Task: estimate the r2SCAN+rVV10 result for Hf5AlTe2 (I4/mcm).
Answer: enthalpy of formation -0.5 eV atom⁻¹

Task: estimate the r2SCAN+U result for orthorhombic Mn ferrite (MnFe<sub>2</sub>O<sub>4</sub>) (Pmn2<sub>1</sub>).
Answer: ρ<sub>calc</sub> 3.86 g cm⁻³ and formation energy ΔE<sub>cp</sub> relative to the most competing phases 144 meV atom⁻¹
As measured, MnFe2O4 (spinel, Fd-3m) has a density of 4.87 g/cm³ (X-ray density).

Q: What does HSE06 give for tetragonal Sr<sub>2</sub>CaSnSe<sub>4</sub> (P4/mmm)?
A: The computed smallest direct gap is 0.75 eV.

Task: estimate the r2SCAN+U result for monoclinic Li<sub>3</sub>YMo<sub>2</sub>O<sub>6</sub> (C2/m).
Answer: enthalpy of formation -2.4 eV atom⁻¹

Q: What does RPBE give for orthorhombic zinc aluminum selenide (ZnAl<sub>2</sub>Se<sub>4</sub>) (Amm2) (compare: structure)?
A: The volume calculated with the RPBE functional is 25.87 Å³/atom and the E<sub>form</sub> (GGA-RPBE) is -0.754 eV atom⁻¹.
Measurements on ZnAl2Se4 (I-4) find a volume of 23.58 Å³/atom (diffraction).

Task: estimate the HSE06 result for monoclinic aluminum orthoborate (AlBO<sub>3</sub>) (P2<sub>1</sub>/c).
Answer: atomic volume 8 Å³/atom
Experiment gives AlBO3 (R-3c) a volume of 7.91 Å³/atom (diffraction).

Q: What does PBE give for monoclinic boron phosphate (BPO<sub>4</sub>) (Cc)?
A: The enthalpy of formation is -2.3 eV atom⁻¹.

Task: estimate the r2SCAN result for Li2WO4 (I-4).
Answer: ρ<sub>calc</sub> 4.65 g cm⁻³ and E<sub>coh</sub> 5.58 eV atom⁻¹

Q: What does r2SCAN give for tetragonal LiNiGaF<sub>6</sub> (P4<sub>2</sub>nm)?
A: The atomic volume is 11 Å³/atom.

Task: estimate the r2SCAN result for triclinic Sr<sub>3</sub>Cu<sub>5</sub>O<sub>10</sub> (P-1).
Answer: computed E<sub>gap</sub> 0.0 eV

Task: estimate the r2SCAN result for hexagonal Li<sub>2</sub>W<sub>2</sub>P<sub>3</sub>Cl (P6<sub>3</sub>/mmc).
Answer: magnetic moment 0.0 μB/atom

Q: What does r2SCAN+U give for CoMn2TeO6 (R3)?
A: The ρ<sub>calc</sub> is 5.69 g cm⁻³ and the formation energy ΔE<sub>cp</sub> relative to the most competing phases is 23 meV atom⁻¹.

Q: What does r2SCAN give for orthorhombic CeFeCoB<sub>6</sub> (Imm2)?
A: The atomic volume is 9 Å³/atom.

Task: estimate the HSE06 result for tetragonal Rb<sub>2</sub>Sr<sub>4</sub>PbBi<sub>2</sub> (I4/mmm).
Answer: computed smallest direct gap 0.91 eV

Q: What does HSE06 give for cubic RaTiS<sub>3</sub> (Pm-3m)?
A: The computed smallest direct gap is 0.67 eV.

Q: What does r2SCAN give for monoclinic K<sub>2</sub>PtSbAs (P2<sub>1</sub>)?
A: The ρ<sub>calc</sub> is 6.05 g cm⁻³, the formation energy ΔE<sub>cp</sub> relative to the most competing phases is 51 meV atom⁻¹ and the E<sub>coh</sub> is 3.13 eV atom⁻¹.

Task: estimate the r2SCAN result for tetragonal FeCoB (P4/mbm).
Answer: computed E<sub>gap</sub> 0.0 eV

Task: estimate the r2SCAN result for cubic LiNbOsSn (F-43m).
Answer: computed smallest direct gap 1.54 eV

Q: What does PBE give for EuPdCd (Pnma)?
A: The computed E<sub>gap</sub> is 0.0 eV.

Q: What does r2SCAN give for cubic Gd<sub>2</sub>RuH<sub>6</sub> (Fm-3m)?
A: The atomic volume is 10 Å³/atom.

Q: What does r2SCAN give for ilmenite-type sodium bismuthate(V)?
A: The compression modulus is 68 GPa.

Q: What does PBE give for Ti4SnB4S (P-6m2)?
A: The atomic volume is 12 Å³/atom.

Task: estimate the HSE06 result for tetragonal potassium tetrachloroplatinate (K2PtCl4) (P4/mmm).
Answer: computed smallest direct gap 3.43 eV

Q: What does r2SCAN+U give for thortveitite-type manganese pyrovanadate?
A: The magnetic moment is 0.9 μB/atom.

Q: What does r2SCAN give for monoclinic MnCrVSe<sub>3</sub> (Cc)?
A: The maximum atomic magnetic moment μ<sub>max</sub> is 4.30 Bohr magnetons, the magnetization is 0.00 T and the energy advantage of parallel spin alignment over the best alternative arrangement is -104.2 meV per magnetic atom.

Q: What does LAK give for trigonal CsRb<sub>2</sub>Na<sub>3</sub>P<sub>2</sub> (P3m1)?
A: The ρ<sub>calc</sub> is 2.65 g cm⁻³ and the formation energy ΔE<sub>cp</sub> relative to the most competing phases is 42 meV atom⁻¹.

Task: estimate the r2SCAN result for rhombohedral Mg<sub>3</sub>V<sub>2</sub>O<sub>5</sub> (R-3m).
Answer: atomic volume 10 Å³/atom

Task: estimate the r2SCAN+U result for monoclinic K<sub>2</sub>NaMnCl<sub>6</sub> (P2<sub>1</sub>/c).
Answer: enthalpy of formation -1.8 eV atom⁻¹

Q: What does HSE06 give for spinel Y<sub>2</sub>MgS<sub>4</sub>?
A: The computed E<sub>gap</sub> is 2.8 eV.
Experimentally, Y2MgS4 (monoclinic) has a band gap of 2.38 eV.

Task: estimate the r2SCAN result for Rb2Hg7 (P-3m1).
Answer: atomic volume 31 Å³/atom

Task: estimate the r2SCANh result for Tl2BaHgF6 (R-3).
Answer: atomic volume 21 Å³/atom

Q: What does r2SCAN give for Cu3MgCoO6 (C2)?
A: The magnetic moment is 0.0 μB/atom.